1. CoNiW₂ [Pmm2], on the lattice of W2RuNi: SevenNet-l3i5 (machine-learned potential) minimum optical phonon frequency ω_min at the Γ point (imaginary modes negative) -53.82 1/cm
2. CdLiRbTe₂ [I4̄m2]: PBEsol+D3(BJ) (remark: doubtful: it includes the strain energy of another functional's geometry) formation enthalpy -0.81 eV atom⁻¹
3. AgCu₂InSn₈ [I4/mmm]: r²SCAN+rVV10 theoretical Eg 0.00 eV
4. Se [P3121], +1.5% shear strain between [11-20] and [0001]: HLE16 theoretical minimum direct band gap 0.847 eV; vs measured: unstrained Se (P3221): smallest direct gap 1.95 eV (at an unstated temperature)
5. HfPbSe₃ [P1̄]: HSE06 formation enthalpy -1.04 eV atom⁻¹
6. ordered Ba₀.₅Ca₀.₅LiZn [P3̄m1]: HSE06 N(E) within ~0.2 eV of EF 0.673 states/eV per atom
7. Al₃CoGe₂Sc₃ [P6̄2m], +0.5% biaxial strain in the (10-10) plane: PBEsol+DMFT highest long-lived on-site d-electron moment in the paramagnetic (PM) phase 0.080 Bohr magnetons, max. instantaneous d moment 1.375 Bohr magnetons, quasi-particle mass in units of the bare band mass 1.069
8. CoFe₂Sn [F4̄3m]: PET-OMat-S (machine-learned potential) minimum optical phonon frequency ω_min at the Γ point (imaginary modes negative) 176.6 1/cm
9. HP3-silicon disulfide: PET-OMAD-S (machine-learned potential) average volume per atom 21.8 Å3/atom; vs measured: volume 21.34 Å³/atom (diffraction)
10. Ag₂Lu₂O₅Se₂Sr₃ [I4/mmm]: DD-RSH-CAM theoretical minimum direct band gap 2.860 eV
11. InAl3P4 [P3m1], +4.5% shear strain between [0001] and [1-100]: HSE06 theoretical minimum direct band gap 2.459 eV
12. AuGaMg₂S₄ [I4̄2m]: PBE0 average volume per atom 21.9 Å3/atom
13. Cs2Rb3KAt6 [Cm]: PBEsol conduction-band effective mass 0.27 m₀
14. ordered CuSn₀.₅Si₀.₅P₂ [I4̄]: PBEsol average volume per atom 19.0 Å3/atom
15. C₇Si₆Sn [I4̄m2]: PET-OMAD-S (machine-learned potential) (remark: without LO-TO splitting) highest phonon wavenumber at q = 0 (without LO–TO splitting) 869 1/cm
16. K2ThSb2 [P-3m1]: HISS+SOC (remark: without LO-TO splitting) highest phonon wavenumber at q = 0 (without LO–TO splitting) 148 1/cm
17. MgCdTe2 [P-4m2]: r²SCAN static dielectric constant ε0 8.8
18. In2GaB6 [R-3m]: r²SCAN+rVV10 formation enthalpy 0.49 eV atom⁻¹
19. InSi₂Ti₃ [P4/mmm], on the lattice of Ti3InAl2: PBEsol N(E) within ~0.2 eV of EF 0.705 states/eV per atom, directionally averaged bare plasma frequency 3.760 eV, unscreened plasma energy in the basal plane 4.242 eV, c-axis Drude plasma frequency 2.534 eV, bulk resistivity × MFP, directional mean 13.30 10⁻¹⁶ Ω m², product of resistivity and electron mean free path in the ab plane 10.29 10⁻¹⁶ Ω m²
20. COZr₂ [R3̄m]: r²SCAN formation enthalpy -2.00 eV atom⁻¹
21. Cu3BiTe4 [I4/mmm]: PET-OMat-S (machine-learned potential) formation enthalpy 0.10 eV atom⁻¹
22. CSn₇ [Cm]: r²SCAN (remark: without LO-TO splitting) highest phonon wavenumber at q = 0 (without LO–TO splitting) 488 1/cm
23. Cu₂HgS₄Si [I4̄2m]: HSE06 theoretical minimum direct band gap 1.564 eV
24. ordered Mg₀.₅Zn₀.₅SiAs₂ [Pc]: r²SCAN mean electronic dielectric constant ε∞ 9.675, static refractive index n(0) averaged over directions 3.111
25. HfN₃NbZr [P3m1], -2.25% biaxial strain in the (0001) plane, other dimensions held: r²SCAN N(E) within ~0.2 eV of EF 0.322 states/eV per atom, energy relative to the unstrained structure 24.75 meV/atom, mean in-plane stress (negative in compression) -16.15 GPa
26. delafossite CuLaO₂ [R3̄m], +3% uniaxial strain along [11-20], other dimensions held: HSE06 (remark: without LO-TO splitting) highest phonon wavenumber at q = 0 (without LO–TO splitting) 627 1/cm; vs measured: unstrained CuLaO2 (3-layer polytype, R-3m): highest zone-centre phonon 652 cm⁻¹ (powder, Raman)
27. ordered In₀.₇₅Ga₀.₂₅Te [R3m]: r²SCAN+D3(BJ) formation enthalpy -0.43 eV atom⁻¹
28. HIRb₂Se [P2₁/m]: LDA directionally averaged hole effective mass (harmonic mean) 1.424 m₀
29. ordered GaP₀.₂₅As₀.₅Sb₀.₂₅ [P4̄2m]: PBEsol minimum optical phonon frequency ω_min at the Γ point (imaginary modes negative) 66.46 1/cm, mean κ_lat (T = 300 K) 23.73 W m⁻¹ K⁻¹, phonon thermal conductivity perpendicular to the c-axis at 300 K 23.02 W m⁻¹ K⁻¹, lattice contribution to the c-axis thermal conductivity at 300 K 25.16 W m⁻¹ K⁻¹, lattice thermal conductivity (κxx + κyy + κzz)/3 at 300 K with one isotope per element 24.16 W m⁻¹ K⁻¹
30. delta-yttrium dihydride: rMS-RPBEl average volume per atom 11.9 Å3/atom; vs measured: volume 12.02 Å³/atom (diffraction)
31. CaOS₃Sr₃ [Amm2]: r²SCAN+D3(BJ)-ATM directionally averaged hole effective mass (harmonic mean) 0.742 m₀, maximum zone-centre vibrational frequency of the computational cell 318.4 1/cm, ΔH_mix relative to Sr₃CaO₄ (Cmmm) and Sr₃CaS₄ (Cmmm) 121.7 meV/atom
32. AgZn₂Zr [P4/mmm]: r²SCAN formation enthalpy -0.18 eV atom⁻¹